Computed values

Q: What does DFT-PBEsol give for Al3IrRh2 [C2/m] (-1.2% biaxial strain in the (001) plane)?
A: The average volume per atom is 13.0 Å^3/atom.

Q: What does PET-OMat-S (machine-learned potential) give for CaFe2O4-type CaCo2O4?
A: The average volume per atom is 9.6 Å^3/atom.

Task: estimate the DFT-PBEsol result for Cl3CsPb [R3m].
Answer: average volume per atom 35.4 Å^3/atom
In the lab, Cl3CsPb (Pm-3m) shows a volume of 35.22 Å³/atom (diffraction).

Task: estimate the PET-OMat-S (machine-learned potential) result for AuFeTe2 [P-3m1].
Answer: average volume per atom 21.2 Å^3/atom

Task: estimate the CHGNet 0.3.0 (machine-learned potential) result for FeZn13 [C2/m].
Answer: average volume per atom 14.6 Å^3/atom
Experiment gives it a volume of 14.66 Å³/atom (293 K, diffraction).

Task: estimate the SevenNet-l3i5 (machine-learned potential) result for AgAl4Cu [P4/mmm].
Answer: average volume per atom 17.9 Å^3/atom

Q: What does MACE-MPA-0 (machine-learned potential) give for MgN2Si [R3m]?
A: The average volume per atom is 11.1 Å^3/atom.

Task: estimate the DFT (LDA) result for CoNiO2 [P2/m].
Answer: average volume per atom 8.5 Å^3/atom

Q: What does EAM (force field) give for Co5CuPt2 [P3m1]?
A: The average volume per atom is 12.0 Å^3/atom.

Task: estimate the DFT-PBE result for CdMn2Te3 [P3m1].
Answer: average volume per atom 25.5 Å^3/atom

Q: What does DFT-PBEsol give for AgCl5Na4 [Immm] (-4.5% biaxial strain in the (001) plane)?
A: The average volume per atom is 20.5 Å^3/atom.

Task: estimate the PET-OMat-S (machine-learned potential) result for CdO8W2Zn [P2] (-1.5% biaxial strain in the (100) plane).
Answer: average volume per atom 12.3 Å^3/atom

Q: What does PBE+D3(BJ) give for orthorhombic S2Si (-2.25% uniaxial strain along [010])?
A: The average volume per atom is 23.6 Å^3/atom.
When unstrained S2Si (Ibam) is measured, the volume is 24.65 Å³/atom (diffraction).

Task: estimate the GFN1-xTB (tight binding) result for face-centered cubic Ti.
Answer: average volume per atom 18.4 Å^3/atom
As measured, Ti (P63/mmc) has a volume of 17.64 Å³/atom (diffraction).

Task: estimate the PET-OMat-S (machine-learned potential) result for MoO6W [P4mm].
Answer: average volume per atom 14.3 Å^3/atom

Q: What does PET-OMat-S (machine-learned potential) give for CdPbSSe [P3m1]?
A: The average volume per atom is 33.1 Å^3/atom.

Task: estimate the PBE+U result for F10Mn3Sr2 [C2/m].
Answer: average volume per atom 14.4 Å^3/atom

Task: estimate the DFT (LDA) result for Bi2Ge2Te5 [Cm] (+0.8% biaxial strain in the (001) plane).
Answer: average volume per atom 31.4 Å^3/atom

Task: estimate the DFT-PBEsol result for sulvanite-type Cu3NbS4.
Answer: average volume per atom 20.0 Å^3/atom
Experiment gives it a volume of 20.80 Å³/atom (294 K, diffraction).

Task: estimate the DFT-r2SCAN result for ferroelectric LiO3Ta [R3c] (remark: doubtful: the cell isn't fully relaxed).
Answer: average volume per atom 10.5 Å^3/atom
Measurements on LiO3Ta (R3c) find a volume of 10.57 Å³/atom (293 K, diffraction).

Q: What does DFT (LDA) give for C2SiTi [P-4m2]?
A: The average volume per atom is 11.4 Å^3/atom.

Task: estimate the DFT-PBEsol result for F6Fe2LiNa [Amm2] (-0.5% uniaxial strain along [100]).
Answer: average volume per atom 10.6 Å^3/atom

Q: What does SevenNet-l3i5 (machine-learned potential) give for AlScTa2O8 [P2] (+3% uniaxial strain along [001])?
A: The average volume per atom is 11.3 Å^3/atom.

Task: estimate the MACE-MPA-0 (machine-learned potential) result for L12 Al3Ti [Pm-3m].
Answer: average volume per atom 15.5 Å^3/atom

Q: What does DFT-r2SCAN give for GeRu2Si [P4/mmm]?
A: The average volume per atom is 13.0 Å^3/atom.

Task: estimate the PET-OMAD-S (machine-learned potential) result for In2PAs [P-4m2].
Answer: average volume per atom 26.8 Å^3/atom

Task: estimate the PET-OMat-S (machine-learned potential) result for O6Sr2TiZr [I4/m] (-1.5% biaxial strain in the (110) plane).
Answer: average volume per atom 12.9 Å^3/atom

Q: What does DFT-PBEsol give for alpha-CsI3Sn (+2.4% uniaxial strain along [111])?
A: The average volume per atom is 47.0 Å^3/atom.
Measurements on unstrained CsI3Sn (Pnma) find a volume of 43.59 Å³/atom (300 K, diffraction).

Task: estimate the PET-OMAD-S+D3(BJ) (machine-learned potential) result for CdMgTe4Zn2 [Pm] (-1.5% biaxial strain in the (001) plane).
Answer: average volume per atom 29.1 Å^3/atom

Task: estimate the DFT-PBEsol result for GeSi2O6 [C2].
Answer: average volume per atom 13.0 Å^3/atom

Q: What does optB88-vdW give for WPt3Te8 [Imm2]?
A: The average volume per atom is 28.3 Å^3/atom.

Task: estimate the MACE-MPA-0 (machine-learned potential) result for rock-salt FK (+2.4% biaxial strain in the (111) plane).
Answer: average volume per atom 20.5 Å^3/atom
As measured, unstrained FK (Fm-3m) has a volume of 19.11 Å³/atom (diffraction).